DFT results

WC predicts that MgIn2Sb (magnesium indium antimonide) (Cm, monoclinic) has a density of states within about 0.4 eV of the Fermi level of 0.350 states/eV per atom.
GFN1-xTB (tight binding) predicts that a P atom occupying a S lattice site (next to 2 Ta and 1 W) in TaW2MoS8 (tantalum tungsten molybdenum sulfide) (Pmm2, orthorhombic) (1 out of 16) has a density of states within about 0.4 eV of the Fermi level of 0.270 states/eV per atom.
r2SCAN predicts that SnPbSi4C5Ge (Cm, monoclinic) has a density of states within about 0.4 eV of the Fermi level of 0.049 states/eV per atom and an energy of mixing from Sn2Si4C5Ge and Pb2Si4C5Ge in the Cm structure of 6.012 meV/atom.
r2SCAN gives Sn2Ge5Si (R3m, rhombohedral) a density of states within about 0.4 eV of the Fermi level of 0.050 states/eV per atom.
PBEsol predicts that a C atom occupying a N lattice site in Ca3AuN (calcium gold nitride) (Pm-3m, cubic) (25% C doping) has a density of states within about 0.4 eV of the Fermi level of 0.554 states/eV per atom.
PBE predicts that VSiC2 (P3m1, trigonal) has a density of states within about 0.4 eV of the Fermi level of 0.450 states/eV per atom.
PBE gives Zn substituting for Al (next to 8 Al and 4 Ta) in TaNbAl6 (P4/mmm) (8.33% Zn) a density of states within about 0.4 eV of the Fermi level of 0.226 states/eV per atom.
r2SCAN+D3(BJ)-ATM gives a neutral Si interstitial in HfZr2TiSi4 (Pm) (32-atom cell) a density of states within about 0.4 eV of the Fermi level of 0.330 states/eV per atom.
LDA gives zirconium monoarsenide (ZrAs) (Fm-3m, cubic) a density of states within about 0.4 eV of the Fermi level of 0.520 states/eV per atom.
r2SCAN+rVV10 predicts that TiTaVC3 (titanium tantalum vanadium carbide) (I4mm, tetragonal) has a density of states within about 0.4 eV of the Fermi level of 0.423 states/eV per atom.
PBE+U gives Sr2FeNiO6 (P4/mmm) (remark: doubtful) a density of states within about 0.4 eV of the Fermi level of 0.417 states/eV per atom and a spin polarisation near the Fermi level of 46.41 %.
PBEsol predicts that Sn substituting for Sb (site 4 of 4) in In5PSb4 (R3m) (1 in 12) (remark: doubtful: it relaxed to a cell whose proportions differ from the given one's by over 8%) has a density of states within about 0.4 eV of the Fermi level of 0.134 states/eV per atom.
LDA gives a Ge atom occupying a Si lattice site in pyrite-type silicon diphosphide (Pa-3, cubic) (1 out of 8) a density of states within about 0.4 eV of the Fermi level of 0.146 states/eV per atom.
PBE+D3(BJ) predicts that a Bi atom occupying a Se lattice site (site 2 of 4) in TaW3Se8 (tantalum tungsten selenide) (Pmm2, orthorhombic) (6.25% Bi doping) has a density of states within about 0.4 eV of the Fermi level of 0.247 states/eV per atom.
LDA gives a P atom occupying an O lattice site in pyrite iridium oxide (6.25% P doping) a density of states within about 0.4 eV of the Fermi level of 0.592 states/eV per atom.
PBE gives ScSn2 (I41/amd) a density of states within about 0.4 eV of the Fermi level of 0.497 states/eV per atom.
LDA gives a Mg atom occupying an Ag lattice site (next to 8 Ag, 2 Au and 2 Sn) in AuAg9InSn intermetallic (Pm, monoclinic) (1 out of 18) a density of states within about 0.4 eV of the Fermi level of 0.285 states/eV per atom.
PW91 gives YbScSi2 (Amm2) (under +0.75% of biaxial strain in the (100) plane (on the ordered crystal's own axes)) a density of states within about 0.4 eV of the Fermi level of 1.512 states/eV per atom.
PBEsol predicts that a neutral Ir interstitial in ScIrAs (scandium iridium arsenide) (P31m, trigonal) (periodic cell with 27 atoms) has a density of states within about 0.4 eV of the Fermi level of 0.443 states/eV per atom.
revPBE predicts that a Sb atom occupying an Os lattice site in double perovskite Ba2LiOsO6 (1 out of 4) (remark: doubtful) has a density of states within about 0.4 eV of the Fermi level of 0.185 states/eV per atom.
PBEsol gives FeSc2S4 (iron scandium sulfide) (Fd-3m, cubic) (remark: doubtful) a density of states within about 0.4 eV of the Fermi level of 0.477 states/eV per atom and a spin polarisation near the Fermi level of -96.31 %.
rev-vdW-DF2 gives the (10-10) surface of WN (P63mc) (5.1 Å film) a density of states within about 0.4 eV of the Fermi level of 0.800 states/eV per atom.
AM05 predicts that VMn2Al intermetallic (Fm-3m, cubic) (remark: doubtful) has a density of states within about 0.4 eV of the Fermi level of 0.884 states/eV per atom, a spin polarisation near the Fermi level of -51.98 % and a largest spin moment on one atom of 1.612 μB. Experimentally, VMn2Al (Fm-3m) has an ordered moment of 1.5 μB (for Mn, give or take 0.3, by neutron diffraction).
SCAN gives a Ni atom occupying a Co lattice site in CoAgAl2 intermetallic (P4/mmm, tetragonal) (ε_biaxial = -3%, strain plane (001) in the ordered-cell basis, Ni doping level 25%) a density of states within about 0.4 eV of the Fermi level of 0.275 states/eV per atom, a spin polarisation near the Fermi level of 7.20 % and a largest spin moment on one atom of 0.747 μB.
GFN1-xTB (tight binding) predicts that CSi3 (C2/m, monoclinic) has a density of states within about 0.4 eV of the Fermi level of 0.327 states/eV per atom.
PBE gives Ti3C2Ge (P63/mmc) a density of states within about 0.4 eV of the Fermi level of 0.319 states/eV per atom.
PBE gives Zn substituting for Ga in GaAlNP (Pmm2) (1 in 8) a density of states within about 0.4 eV of the Fermi level of 0.123 states/eV per atom.
LAK predicts that a neutral Ag-site vacancy in Li3Ag intermetallic (Fm-3m, cubic) (periodic cell with 32 atoms) has a density of states within about 0.4 eV of the Fermi level of 0.338 states/eV per atom.
r2SCAN predicts that ZrTiNO (R3m) has a density of states within about 0.4 eV of the Fermi level of 0.402 states/eV per atom.
PW91 gives Ge3Sn4Si (Cm, monoclinic) a density of states within about 0.4 eV of the Fermi level of 0.114 states/eV per atom.
TPSS predicts that Ba2Pd4BiAs3 (barium palladium bismuth arsenide) (I4mm, tetragonal) has a density of states within about 0.4 eV of the Fermi level of 0.574 states/eV per atom.
PBE gives Fe6Co5Ni intermetallic (Pmmm, orthorhombic) a density of states within about 0.4 eV of the Fermi level of 0.842 states/eV per atom, a spin polarisation near the Fermi level of -62.29 % and a largest spin moment on one atom of 2.807 μB.